According to revPBE, strontium hexaferrite (SrFe₁₂O₁₉) has a total magnetic moment per atom of 0.6 Bohr magnetons per atom. As measured, it has a saturation moment per atom of 0.625 μB (0 K, derived from saturation polarization).
According to rVV10, IrO2 (P42/mnm) has a spin magnetic moment of Ir of 0.00 μB.
At the r2SCAN+rVV10 level, hexagonal Eu₉MgB₂₀O₄₁S₂ (P6₃/m) shows a volume of 10 Å³ per atom.
According to r²SCAN, rock-salt AgCl (Fm3̄m) has an E_coh of 2.71 eV per atom. In the lab, AgCl (Fm-3m) shows a cohesive energy of 127 kcal/mol.
According to r²SCAN, tremolite Ca₂Mg₅Si₈O₂₂(OH)₂ has a static dielectric constant ε_0 of 7. Measurements on it find a static permittivity of 7.6 (tremolite).
According to HSE06, corrected for spin-orbit coupling, rhombohedral LiCa₃OsO₆ (R3̄c) has a theoretical band gap of 2.5 eV.
According to r2SCAN+rVV10, cubic UO₂ (Fm3̄m) (remark: in its own antiferromagnetic order) has a total magnetic moment per atom of 0.0 Bohr magnetons per atom.
According to rVV10, L12-ordered Fe₃Pt has a volume of 13 Å³ per atom. Experimentally, it has a volume of 14.49 Å³/atom (diffraction).
At the HSEsol, Reuss's bound, as under hydrostatic pressure level, calcite-type FeCO₃ shows a bulk modulus K of 125 GPa. Measurements on it find a bulk modulus of 117 GPa (calcite structure, powder, 300 K, high-pressure XRD).
At the r²SCAN level, Ca₃Al₂Si₃O₁₂ garnet (geometry optimized at the r²SCAN-D4 level) shows an ion-clamped dielectric constant of 3.05.
At the r2SCAN+D3 level, MgAl₂O₄ spinel shows a modulus of elasticity in shear (isotropic) of 107 GPa, a tensile modulus (isotropic) of 274 GPa, an isotropic Poisson ratio ν of 0.276, an elastic stiffness constant C11 of 287 GPa, an elastic stiffness constant C12 of 163 GPa and an elastic stiffness constant C13 of 163 GPa. When it is measured, the shear modulus is 107 GPa (cubic, 293 K, polycrystal average from single-crystal data), the Young's modulus is 238 GPa (ceramic), the Poisson's ratio is 0.27 (294 K, impulse excitation of vibration), the C11 is 282 GPa (spinel, single crystal, 298 K, adiabatic) and the C12 is 155.4 GPa (cubic, single crystal, 298 K).
At the r²SCAN level, orthorhombic LiClO₄ (Pnma) shows a theoretical band gap of 7.0 eV.
At the optB88-vdW level, C15 LaRh2 (Fd-3m) shows an enthalpy of formation of -0.7 eV per atom.
At the revTPSS level, monoclinic Ba₂GaSe₄ (P2₁/c) shows a lattice constant a of 13.287 Å, a unit-cell edge length b of 6.474 Å, a c lattice constant of 20.637 Å and an interaxial angle β of 104.05 degrees. As measured, it has a = 13.239, b = 6.431, c = 20.643 Å (single crystal, single-crystal X-ray diffraction, on the paper's own axes).
According to LC-ωPBE, rock-salt NaBr (geometry from r2SCAN plus rVV10 nonlocal correlation) has a theoretical band gap of 10.6 eV. Experiment gives it a band gap of 7.5 eV (rock-salt, approximate).
At the LDA level, monazite LaPO₄ (remark: of the electrons alone, at long wavelengths) shows a n of 1.91 and a Δn of 0.0588. Experimentally, it has a refractive index of 1.785 (monazite, at 589 nm, least principal value).
According to r2SCAN+D4, CdCl2-type NiCl₂ has an enthalpy of formation of -1.1 eV per atom. Experimentally, it has a formation enthalpy of -1.055 eV/atom (298 K).
At the vdW-DF-cx level, Rh shows a modulus of elasticity in shear (isotropic) of 170 GPa, a tensile modulus (isotropic) of 427 GPa, an isotropic Poisson ratio ν of 0.256, an elastic stiffness constant C11 of 460 GPa, an elastic stiffness constant C12 of 207 GPa and an elastic stiffness constant C13 of 207 GPa. As measured, it has a shear modulus of 153 GPa, a Young's modulus of 379 GPa (293 K, low reliability), a Poisson's ratio of 0.27, a C11 of 413 GPa (single crystal) and a C12 of 193.5 GPa (single crystal, 300 K).
According to r²SCAN, MnP-type PtGe (Pnma) has a volume of 16 Å³ per atom. When PtGe (Pnma) is measured, the volume is 16.08 Å³/atom (diffraction).
At the optB88-vdW level, tetragonal LuNi₂B₂C (I4/mmm) shows a lattice constant a of 3.470 Å and a c lattice constant of 10.552 Å. Measurements on it find a = 3.462 Å (298 K).
At the LAK level, cementite (Fe₃C) shows a spin magnetic moment of Fe of 2.79 μB.
At the r2SCAN+D3 level, orthorhombic HoAu₃ (Pmmn) shows a volume of 19 Å³ per atom. As measured, HoAu3 (Pmmn) has a volume of 19.13 Å³/atom (diffraction).
According to vdW-DF2, C15 ZrCr₂ has a total magnetic moment per atom of 0.0 Bohr magnetons per atom.
According to r2SCAN+D3, orthorhombic Li₂SiO₃ (Cmc2₁) has an enthalpy of formation of -2.8 eV per atom. As measured, it has a formation enthalpy of -1649.5 kJ/mol, or -2.8493 eV/atom (orthorhombic, 298.15 K).